DFT results

## MgLu2HfO6 (No. 148)
PBEsol results
formation energy from the elements: -3.3 eV per atom

## gallium antimonide-I
PBEsol results
polycrystalline shear modulus in the Voigt-Reuss-Hill approximation: 30.78 GPa
isotropic Young's modulus in the Voigt–Reuss–Hill (VRH) scheme: 77.09 GPa
second-order elastic constant C11: 81.10 GPa
second-order elastic constant C12: 37.21 GPa
second-order elastic constant C44: 38.62 GPa
isotropic Poisson ratio (VRH): 0.252
experiment: shear modulus 34.2 GPa (isotropic average of measured elastic constants), Young's modulus 88 GPa (zincblende, isotropic polycrystal average), C11 88.49 GPa, C12 40.4 GPa (single crystal, 298 K, adiabatic), C44 43.16 GPa (single crystal, 298 K), Poisson's ratio 0.248 (isotropic average of measured elastic constants)